r2SCAN+rVV10 predicts that monoclinic Na3YCl6 [P2_1/c, No. 14] has a volume per atom of 24.3 Å³ per atom. As measured, Na3YCl6 (P21/c) has a volume of 25.23 Å³/atom (293 K, diffraction).